Simulation summary

LiBa3TaO6 (space group R-3c) by HSE06 -> calculated band gap 4.86 eV
CrMn2Zn (space group P4/mmm, tetragonal) by r²SCAN -> colour CIELAB (L*) 73, colour CIELAB (a*) 2, colour CIELAB (b*) 6, colour CIELAB (C*) 6
Gd6SeO12 (space group R-3, rhombohedral) by HSE06 -> calculated least direct gap 3.82 eV
NiFe2(PO4)2 (space group P21/c, monoclinic) by r²SCAN+U -> field gradient Vzz (Ni) 1.38 ×10²¹ V/m², field gradient's asymmetry (Ni) 0.45, quadrupole coupling size (Ni) 5.40 MHz, highest NQR line (Ni) 2.79 MHz, field gradient Vzz (Fe) 16.9 ×10²¹ V/m², field gradient's asymmetry (Fe) 0.38
Mg2Pd5Bi (space group I4/mmm, tetragonal) by r²SCAN -> plasma frequency 4.67 eV, rms Fermi velocity 6.30 ×10⁵ m/s, resistivity times mean free path 15.0 ×10⁻¹⁶ Ω m², lowest plasma frequency 4.62 eV, highest plasma frequency 4.77 eV, resistivity times mean free path along best axis 14.2 ×10⁻¹⁶ Ω m²
pyrite copper disulfide by r²SCAN -> shear modulus 36.9 GPa, Young's modulus 97.0 GPa, Poisson ratio 0.31, density 4.38 g/cm³, hydrostatic bulk modulus 86.7 GPa, universal anisotropy index 0.52; vs experiment: density 4.24 g/cm³ (pyrite type), bulk modulus 98.8 GPa (powder, X-ray diffraction to 7 GPa)
Y2Ag (space group Cmcm) by r²SCAN -> states at the Fermi level per eV per atom of its element (Y 4d) 1.09, states at the Fermi level per eV per atom of its element (Ag 4d) 0.063
CeAgAsO (space group P4/nmm, tetragonal) by r²SCAN -> interband ε2 (0.5 eV) 19, interband ε2 (0.75 eV) 33, interband ε2 (1 eV) 38, interband ε2 (1.25 eV) 33, interband ε2 (1.5 eV) 24, interband ε2 (2 eV) 6.8
Bi6VO12 (space group R-3, rhombohedral) by r²SCAN -> electrons per atom (filled shells, O 2p) 4.9, band centre from the Fermi level (filled shells, O 2p) -2.58 eV
gadolinium sesquisulfide (Gd2S3) (space group Pnma, orthorhombic) by r²SCAN -> largest spin moment within a sphere 6.98 μB, best other order less best altermagnet -0.8 meV per magnetic atom
C19H13BrO (space group P-1, triclinic) by r²SCAN+rVV10 -> distance to the next valence band 0.00 eV
La2MnCrO6 (space group P-1) by r²SCAN+U -> electron density of states mass 2.1 m_e, effective density of conduction states at 300 K 7.5e+19 per cm³, distance to the next conduction band of its spin 0.25 eV, hole mass 1.6 m_e, hole density of states mass 2.6 m_e, effective density of valence states at 300 K 1e+20 per cm³